Computed values

formula & symmetry & system & method & calculated Eg^dir [eV] & experiment \\
\hline
tetragonal LaSCl & P4/nmm, #129 & - & WC & 2.716 & - \\
SrGaGeH & P3m1 & on the lattice of BaGaGeH & HSE06@PBE & 0.708 & - \\
layered hexagonal ScN & - & - & PBE0 & 2.994 & ScN (rock-salt, Fm-3m): smallest direct gap 2.1 eV \\
B3 BeTe & - & - & GW (G0W0 from LDA) & 4.651 & smallest direct gap 4.2 eV \\
β-cristobalite SiO2 & I-42d & +3% biaxial strain in the (001) plane, other dimensions held & r2SCAN & 6.295 & unstrained SiO2 (P42/mnm): optical gap 8.75 eV (single crystal, 290 K, optical absorption threshold) \\
rhombohedral KYS2 & R-3m, #166 & - & HSE06@PBE & 4.129 & - \\
RbSnAs & P63mc & - & LDA & 0.500 & - \\
InAl2N3 & P3m1 & - & GW (G0W0 from PBE) & 2.217 & - \\
wurtzite BN & - & -2% isotropic strain within the (10-10) plane & LDA & 7.907 & BN (hexagonal (layered), P63/mmc): smallest direct gap 6.42 eV (film, 300 K, photocurrent excitation spectroscopy) \\
cubic AlP & - & external pressure of 3 GPa & PBE0 & 5.208 & AlP (F-43m) at ambient pressure: smallest direct gap 3.6 eV (298 K) \\
trigonal InGaN2 & P3m1, #156 & -2% isotropic strain within the (0001) plane & HSE06@PBE & 1.368 & In0.5Ga0.5N (alloy, wurtzite, P63mc): band gap 1.75 eV (film, 295 K, optical absorption) \\
gamma-CuBr & F-43m, #216 & - & PBE0 & 2.098 & band gap 2.94 eV (cubic, 293 K) \\